Crystal; Symmetry; Method; Volume [Å³/atom]; lab value
Si3CGe2; Imm2; MS2; 17; -
InAlSrS4; Ama2; PET-OMat-S+D3(BJ) (machine-learned potential); 24; -
L12 AuPd3; -; WC; 15; -
Zr2BiNaO6; C2/m; PBE; 17; -
ordered Al0.5In0.5Sb; P-4m2; r2SCAN; 32; -
Li2Sb2Se3S; Pm; PW91; 24; -
CO2 (carbon dioxide); P3_121; PBE; 7; CO2 (Pa-3): volume 14.82 Å³/atom (150 K, diffraction)
ScGaIn2O6; R3; revPBE; 12; -
pyrite-type SnO2; Pa-3; PBEsol; 11; SnO2 (P42/mnm): volume 11.92 Å³/atom (diffraction)
FeMn; Pm-3m; MEAM (force field); 12; -
ordered Mg0.25Cd0.75F2; Pm-3m; PBEsol; 12; -
ordered InP0.5Sb0.5; R3m; MACE-MPA-0 (machine-learned potential); 31; -
ordered In0.125Ga0.125Al0.75As; Imm2; PBEsol; 24; -
Sn8AuNi; C222; r2SCAN; 24; -
In2Ga2AlAs3P2; Cm; PBE+D3; 24; -
Ga2CS; R3m; PBE; 17; -
WHfO5; Pmc2_1; r2SCAN; 16; -
NiPtCo2Fe2; Amm2; PET-OMat-S (machine-learned potential); 12; -
W2Ta; Fmmm; PBE; 17; -
Al5In2AsSb6; Cm; r2SCAN; 30; -
ordered CdS0.25Se0.75; Cm; Stillinger-Weber (force field); 27; -
ordered Sn0.875Si0.125; P-43m; GFN1-xTB (tight binding); 32; -
NbMoS2Se2; P-6m2; rev-vdW-DF2; 20; -
Pd6Ba3P3Sb2As; Cm; PBEsol; 22; -
TiNbCa2O6; P4/mmm; PBE; 12; -
GaAl2As2P; Cm; PBE; 23; -
PtSnZr2S8; C2/m; r2SCAN; 23; -
PbTaScGe3; C2; PET-OMAD-S (machine-learned potential); 18; -
ordered Cd0.5Hg0.5Te0.5Se0.5; R3m; PBE; 34; -
HfTiSiGe; Pmmm; PBE; 17; -
γ-CuTi; -; EAM (force field); 15; volume 14.22 Å³/atom (diffraction)
MoV2TiO8; P-1; CHGNet 0.3.0 (machine-learned potential); 11; -